{"formula": "Ni3Ti3GeSi2", "sg": "P-6", "xc": "PBEsol", "formation energy [eV atom⁻¹]": -0.8}
{"formula": "TiOBr", "sg": "Pmmn", "case": "sheet, 1 layer thick", "xc": "r²SCAN+rVV10", "formation energy [eV atom⁻¹]": -2.5}
{"formula": "Si6GeC5", "sg": "Pm", "xc": "PET-OMat-S (machine-learned potential)", "formation energy [eV atom⁻¹]": 0.3}
{"formula": "Pb2Si4C5Ge", "sg": "Cm", "xc": "LDA", "remark": "doubtful: a reported test of magnetic order or of stability may not show what is said of it", "formation energy [eV atom⁻¹]": 0.6}
{"formula": "SnZrO4", "sg": "I41/a", "xc": "SevenNet-l3i5 (machine-learned potential)", "formation energy [eV atom⁻¹]": -2.4}
{"formula": "GeSb2STe3", "sg": "R3m", "case": "sheet, 1 layer", "xc": "r2SCAN", "remark": "doubtful: it includes the strain energy of another functional's geometry", "formation energy [eV atom⁻¹]": -0.1}
{"formula": "NiHfSi", "sg": "F-43m", "xc": "rSCAN", "remark": "doubtful: it includes the strain energy of another functional's geometry", "formation energy [eV atom⁻¹]": -0.9}
{"formula": "TlBiTe2", "sg": "R-3m", "xc": "SevenNet-0 (machine-learned potential)", "formation energy [eV atom⁻¹]": -0.3}
{"formula": "HfSiO4", "sg": "I41md", "xc": "r2SCAN", "formation energy [eV atom⁻¹]": -3.1, "lab value": "HfSiO4 (I41/amd): formation enthalpy -2050 kJ/mol (powder, 298 K, drop solution calorimetry)"}
{"formula": "ZrHfP2Cl2", "sg": "Pm", "xc": "PET-OMat-S+D3(BJ) (machine-learned potential)", "formation energy [eV atom⁻¹]": -1.2}
{"formula": "In2Sc3N5", "sg": "C2/m", "xc": "PBEsol", "remark": "doubtful: it includes the strain energy of another functional's geometry", "formation energy [eV atom⁻¹]": -1.1}
{"formula": "CrTi3N4", "sg": "C2/m", "xc": "SevenNet-0 (machine-learned potential)", "formation energy [eV atom⁻¹]": -1.4}
{"formula": "RuPdSi", "sg": "P-62m", "xc": "MACE-MPA-0 (machine-learned potential)", "formation energy [eV atom⁻¹]": -0.5}
{"formula": "TaMoN2", "sg": "P63/mmc", "xc": "PET-OMAD-S (machine-learned potential)", "formation energy [eV atom⁻¹]": -1.0}
{"formula": "WMoO6", "sg": "Pc", "xc": "TPSS", "remark": "doubtful: it includes the strain energy of another functional's geometry", "formation energy [eV atom⁻¹]": -2.0}
{"formula": "ScGe2NbTe8", "sg": "Cm", "xc": "PBEsol", "formation energy [eV atom⁻¹]": -0.4}
{"formula": "Hf2SSe3", "sg": "P-3m1", "xc": "PBE+D3(BJ)", "formation energy [eV atom⁻¹]": -1.4}
{"formula": "Cd3ZnTe3Se", "sg": "R3m", "xc": "PET-OMat-S (machine-learned potential)", "formation energy [eV atom⁻¹]": -0.5}
{"formula": "CoNiCu", "sg": "Imm2", "xc": "PBEsol", "formation energy [eV atom⁻¹]": 0.1}
{"formula": "Nb2Ta4CN5", "sg": "Pm", "xc": "PBE", "formation energy [eV atom⁻¹]": -1.1}
{"formula": "Pt2SnSe6", "sg": "C2/m", "case": "sheet, 1 layer thick", "xc": "PET-MAD-S 1.6 (machine-learned potential)", "remark": "doubtful: it includes the strain energy of another functional's geometry", "formation energy [eV atom⁻¹]": -0.4}
{"formula": "Zr3Hf3CN5", "sg": "P31m", "xc": "PET-MAD-S 1.6 (machine-learned potential)", "formation energy [eV atom⁻¹]": -1.8}
{"formula": "Zr2CN", "sg": "P4/mmm", "xc": "AM05", "remark": "doubtful: it includes the strain energy of another functional's geometry", "formation energy [eV atom⁻¹]": -1.5}
{"formula": "CoSbS", "sg": "P213", "xc": "PET-OMat-S (machine-learned potential)", "formation energy [eV atom⁻¹]": -0.4}